formula; symmetry; case; method; remark; result; measured
CuZnInSb2; Pmmm, No. 47; at 3 GPa; PET-OMat-S (machine-learned potential); -; V/N 22.4 Å^3/atom; -
rhombohedral BiAlO3; -; -2.25% biaxial strain in the (0001) plane; DFT-r2SCAN; doubtful; orientationally averaged effective hole mass (harmonic average) 1.858 mₑ; -
Pb3MnV2O9; Cmcm; -; PBE+U; -; heat of formation -2.00 eV atom⁻¹; -
cotunnite HfO2; Pnma, No. 62; at 1.5 GPa; DFT-PBE; -; calculated energy gap 3.39 eV; HfO2 (monoclinic, P21/c) at ambient pressure: band gap = 5.7 eV
SnCO4; I-4, No. 82; -2.4% biaxial strain in the (001) plane; DFT-PBE; without LO-TO splitting; highest-frequency Γ mode without LO–TO splitting 952 cm⁻¹; -
SiGe; P-3m1; +2.4% biaxial strain in the (11-20) plane, other dimensions held; GFN1-xTB (tight binding); -; "strain energy per atom 14.06 meV atom⁻¹; average in-plane stress (σxx + σyy)/2 (tensile > 0) 3.789 GPa"; -
Mg6N2PSb; P4/mmm, No. 123; -; mBJ; doubtful; electron effective mass m* 0.29 mₑ; -
SrAl2PbO6; I-42m, No. 121; on the lattice of SrAl2TiO6; DFT-r2SCAN; -; "average nearest-neighbor distance 1.953 angstrom; mean distance between the lead site and the 4 closest atoms 2.184 angstrom"; -
Y2TaNbO8; C2, No. 5; +2.4% uniaxial strain along [100]; MACE-MPA-0 (machine-learned potential); -; V/N 12.9 Å^3/atom; -
yuanjiangite (AuSn); -; -; DFT-PBEsol; -; V/N 22.5 Å^3/atom; volume = 22.35 Å³/atom (diffraction)
ZnSiN2; R3m, No. 160; -0.75% uniaxial strain along [11-20]; HSE06@PBE; -; calculated minimum vertical band gap 2.197 eV; -
SnSi4C5; I-4m2, No. 119; -; DFT-r2SCAN; -; "stiffness matrix element C13 127.2 GPa; stiffness matrix element C33 360.9 GPa; stiffness matrix element C44 206.1 GPa; νH 0.180; empirically estimated Vickers hardness 25.29 GPa; vL (polycrystal) 10.04 km/s"; -
CoCu; P-6m2; -1.6% uniaxial strain along [11-20]; DFT-PBEsol; doubtful; mean ε_trans 0.525 %; -
LiBaP; P-62m, No. 189; -; MACE-MPA-0 (machine-learned potential); -; incompressibility 38 GPa; -
zinc-blende ZnSe; F-43m, No. 216; -; DFT-PBEsol; -; "shear modulus (VRH average) 28.66 GPa; VRH-averaged elastic modulus E 75.04 GPa; stiffness matrix element C11 89.18 GPa; stiffness matrix element C12 53.61 GPa; stiffness matrix element C44 39.47 GPa"; shear modulus = 29.1 GPa, Young's modulus = 67.2 GPa (polycrystal, 298 K, chemical vapour deposited), C11 = 85 GPa (cubic, single crystal, 298 K), C12 = 48.8 GPa (298 K), C44 = 44.1 GPa (298 K)
TiSiC2; P3m1, No. 156; P3m1 order with 38% unlike pairs; MACE-MPA-0 (machine-learned potential); -; V/N 11.9 Å^3/atom; -
AuCuSn8; C222, No. 21; -0.5% uniaxial strain along [010]; PBE+D3(BJ); -; V/N 24.9 Å^3/atom; -
W2MoS5Se; -; two-dimensional structure; HSE06@PBE; doubtful; E_vac − E_VBM 5.68 eV; -
HfSi5N8; R-3m, No. 166; -; SevenNet-l3i5+D3(BJ) (machine-learned potential); -; incompressibility 301 GPa; -
Sc2AlInN4; Pmm2, No. 25; -2.4% biaxial strain in the (001) plane, other dimensions held; DFT-PBEsol; doubtful; strain energy per atom 22.16 meV atom⁻¹; -
Na3PSe4; I-43m, No. 217; on the lattice of Na3SbSe4; PET-OMat-S (machine-learned potential); without LO-TO splitting; highest-frequency Γ mode without LO–TO splitting 390 cm⁻¹; -
TlVC2; R3m, No. 160; -; DFT-PBEsol; -; calculated minimum vertical band gap 0.737 eV; -
PdFe2; Immm, No. 71; -; DFT-PBEsol; -; "density 9.526 g/cm^3; mean distance between the iron site and the 12 closest atoms 2.639 angstrom"; -
In2NP; P-4m2, No. 115; -; DFT-PBE; -; V/N 20.7 Å^3/atom; -